EuGe2-type CaSi$_{2}$, neutral V$_\text{Ca}$, supercell of 27 atoms | DFT (PBEsol) | average displacement of first-nearest-neighbor atoms away from the defect site -0.029 Å | largest host-atom relaxation distance 0.038 Å
alpha-CdP$_{2}$, neutral P$_\text{i}$, supercell of 24 atoms | r2SCAN meta-GGA (remark: doubtful) | total spin moment per cell 0.333 μ_B | largest single-site spin moment (m$_{max}$) 0.070 μ_B
Ga4AlP2Sb3 (space group P1) | PET-MAD-S 1.6+D3(BJ) (machine-learned potential) | average volume per atom 24.8 Å3/atom
SiGe (space group Cm) | PBE0@PBE | computed smallest valence-to-conduction band gap at the same k-point 2.224 eV
(001)-oriented Mo$_{4}$GaSe$_{8}$ surface (space group F$\bar{4}$3m), 15.2 Å thick | DFT-LDA | net magnetic moment μ 0.00 μ_B/atom
(010)-oriented Ga$_{3}$AlP$_{2}$As$_{2}$ surface (space group Cm), 3.9 Å thick | DFT (PBEsol) | ionisation energy 5.51 eV
TaTiSi$_{2}$, thin film exposing the (010) face, approximately 10 Å thick, indexed in the unit cell of the ordered structure | DFT (PBE) | work function Φ 4.17 eV
KYS2 (space group R-3m) | PET-MAD-S 1.6 (machine-learned potential) | formation energy -2.24 eV per atom
ordered Sn$_{0.25}$Ge$_{0.625}$Si$_{0.125}$ (space group I$\bar{4}$), P$_\text{Si}$, substituted fraction x = 1/4 | PET-OMat-S (machine-learned potential) | substitutional energy 0.15 eV
(111)-oriented L12 Fe$_{3}$Ni surface (space group Pm$\bar{3}$m), 4.1 Å thick | MEAM (force field) | surface energy 1.98 J/m2
ScPtIn (space group P31m), neutral In$_\text{Sc}$, supercell of 27 atoms | DFT (PBEsol) | average displacement of first-nearest-neighbor atoms away from the defect site 0.001 Å | largest host-atom relaxation distance 0.066 Å
YScN$_{2}$ (space group Pmmn) | PET-MAD-S 1.6 (machine-learned potential) | formation energy -2.06 eV per atom
CaCuP (space group P6$_{3}$/mmc) | DFT (PBEsol) | formation energy -0.90 eV per atom
vacancy-ordered double perovskite Rb2WCl6 (space group Fm-3m), (111) surface, 22.7 Å film | PET-OMAD-S (machine-learned potential) | surface energy 0.08 J/m2
Ir$_{2}$PtPd$_{2}$Ni$_{3}$Si$_{4}$ (space group Pm) | DFT (PBE) | formation energy -0.55 eV per atom
BN (space group P$\bar{6}$m2) | DFT (PBE) | computed E$_{g}$ 4.31 eV [lab value: optical gap = 6.04 eV (deep-UV cryogenic micro-photoluminescence of the exciton)]
delta-MoN (space group P63mc), W substituting for Mo (site 2 of 2), 1 in 16 | PET-OMat-S (machine-learned potential) | substitutional energy 0.42 eV
Zn$_{3}$CdSe$_{4}$O$_{12}$ (space group P$\bar{1}$) | HSE06 hybrid DFT | computed E$_{g}$ 5.00 eV
(100)-oriented In$_{3}$P$_{2}$As surface (space group Imm2), 8.4 Å thick | r2SCAN meta-GGA | surface energy 0.65 J/m2
HfSiC$_{2}$ (space group P1), P$_\text{C}$ (site 6 of 8), substituted fraction x = 1/16 | PET-OMat-S (machine-learned potential) | substitutional energy -0.12 eV
GeSSe (space group P3m1), 2D form, 4 layers thick | PBE+D3(BJ) | mean nearest-neighbor separation 2.478 Å | z$_{max}$ − z$_{min}$ of the atomic positions 20.48 Å | avg. interlayer spacing 5.857 Å
TaPt3S2Se6 (space group Pm), neutral Pt vacancy (next to 2 S and 4 Se), 36-atom cell, from the pure elements | PBE+rVV10L (remark: doubtful: it includes the strain energy of another functional's geometry) | formation energy 2.70 eV
ordered Mg$_{0.25}$Zn$_{0.75}$O (space group Pm$\bar{3}$m), N$_\text{O}$ (next to 2 Mg and 4 Zn), substituted fraction x = 1/16 | MACE-MPA-0 (machine-learned potential) | substitutional energy 4.07 eV
hexagonal Laves phase Be$_{2}$Mo | DFT (PBEsol) | mean density of states in a window of roughly ±0.4 eV centred on E$_{F}$ 0.299 states/eV per atom